Computed values

Q: What does PBEsol give for the Fe$_{2}$CoB$_{2}$ (101) surface (P4/mbm) (7.6 Å film)?
A: The E$_{vac}$ − E$_{F}$ is 4.72 eV.

Task: estimate the HSE06 result for the (11-20) surface of HCoOCl (P63mc) (6.6 Å film).
Answer: calculated energy band gap 4.26 eV

Q: What does LDA give for RhAu$_{2}$Zn$_{3}$ (P4/mmm)?
A: The density of states N(E) averaged over approximately E$_{F}$ ± 0.2 eV is 0.254 states/eV per atom.

Task: estimate the LDA result for a (010) surface slab of Ni$_{5}$Si (about 11 Å thick).
Answer: density of states N(E) averaged over approximately E$_{F}$ ± 0.2 eV 1.499 states/eV per atom, spin polarization near the Fermi level -1.34 % and largest local spin magnetic moment μ$_{spin}$ 0.012 Bohr magnetons

Q: What does HSE06 give for the gamma-CuTi-type TiAg (101) surface (5.4 Å film) (remark: doubtful)?
A: The density of states N(E) averaged over approximately E$_{F}$ ± 0.2 eV is 0.889 states/eV per atom.

Q: What does PBEsol give for the (110) surface of Cu2HgGeS2Se2 (Fmm2) (5.6 Å film)?
A: The IP is 5.70 eV.

Q: What does HSE06 give for MgYAu2 (P4/mmm)?
A: The average volume per atom is 20.6 Å3/atom.

Task: estimate the HSE06 result for the (100) surface of MgHg2Se3 (Imm2) (8.6 Å film).
Answer: calculated minimum direct band gap 1.914 eV

Task: estimate the DSH result for Ba substituting for Na in NaBiF6 (R-3) (1 in 4) (remark: doubtful).
Answer: calculated largest energy gap near the Fermi level 6.234 eV and total magnetization of the cell 1 Bohr magnetons

Q: What does r²SCAN give for a (10$\bar{1}$0) surface slab of La$_{6}$GaSb$_{2}$ (about 15 Å thick (on the ordered crystal's own axes), with Y for the outermost La)?
A: The E$_{vac}$ − E$_{F}$ is 2.98 eV.

Q: What does r2SCAN+SOC give for Ta$_{5}$Nb$_{2}$ (I4/mmm)?
A: The density of states N(E) averaged over approximately E$_{F}$ ± 0.2 eV is 1.338 states/eV per atom.

Task: estimate the HSE06+D3(BJ) result for neutral interstitial O in W$_{2}$S$_{3}$Se (Imm2) (24-atom cell).
Answer: calculated largest energy gap near the Fermi level 0.955 eV and calculated occupied-unoccupied gap 0.955 eV

Q: What does r²SCAN give for Ta2WCN2 (P3m1)?
A: The density of states N(E) averaged over approximately E$_{F}$ ± 0.4 eV is 0.101 states/eV per atom.

Q: What does PBEsol give for H replacing O (1-fold site) in shcherbinaite (V$_{2}$O$_{5}$) (1 in 20)?
A: The length of lattice vector a is 3.560 angstrom, the lattice constant b is 11.51 angstrom, the cell parameter along the c axis is 4.259 angstrom, the average nearest-neighbor distance at the doped site is 1.619 angstrom and the volume change per atom is -1.913 %.

Q: What does r²SCAN give for Zr10Mo10B2C13 (P1) (far pair)?
A: The length of lattice vector a is 7.337 angstrom, the lattice constant b is 8.101 angstrom, the cell parameter along the c axis is 8.463 angstrom and the minimum distance between the two boron atoms is 4.734 angstrom.

Task: estimate the r²SCAN result for the In$_{2}$AlN$_{3}$ (100) surface (I$\bar{4}$m2) (10.1 Å film).
Answer: calculated energy band gap 0.90 eV

Q: What does r²SCAN give for Mo replacing Pt in damiaoite (PtIn$_{2}$) (1 in 8)?
A: The length of lattice vector a is 6.419 angstrom, the mean distance between the dopant and its 8 nearest neighbours is 2.776 angstrom and the volume change per atom is 0.738 %.

Q: What does PBEsol give for a neutral missing Nb atom in Nb$_{4}$AlB (P4/mcc) (24-atom cell)?
A: The density of states N(E) averaged over approximately E$_{F}$ ± 0.4 eV is 0.670 states/eV per atom.

Task: estimate the r²SCAN result for Cl substituting for O in Bi3Se3O (P63/m) (1 in 4).
Answer: mean distance between the dopant and its 3 nearest neighbours 3.093 angstrom and volume change per atom -0.813 %

Q: What does r²SCAN give for W replacing Ta (16-fold site) in Ta$_{3}$Nb$_{3}$Co$_{7}$ (R3m) (1 in 12)?
A: The ΔE$_{sub}$ is 0.62 eV.

Task: estimate the HSE06 result for the SrNbNO$_{2}$ (100) surface (I4cm) (11.1 Å film).
Answer: calculated energy band gap 3.15 eV
As measured, bulk SrNbNO2 (alloy, I4/mcm) has a band gap of 1.9 eV (optical absorption edge).

Task: estimate the HSE06 result for F replacing P in chalcopyrite ZnSnP$_{2}$ (1 in 16).
Answer: calculated largest energy gap near the Fermi level 1.248 eV and calculated occupied-unoccupied gap 1.248 eV
Experiment gives undoped ZnSnP2 (chalcopyrite, I-42d) a band gap of 1.45 eV.

Q: What does rVV10 give for Mg$_{2}$Ga$_{2}$S$_{2}$Se$_{3}$ (P$\bar{3}$m1)?
A: The formation energy is -1.01 eV per atom.

Task: estimate the HSE06 result for Cu replacing Pt (14-fold site) in Pt$_{3}$NiAl$_{4}$ (P4/mmm) (1 in 12).
Answer: density of states N(E) averaged over approximately E$_{F}$ ± 0.4 eV 0.261 states/eV per atom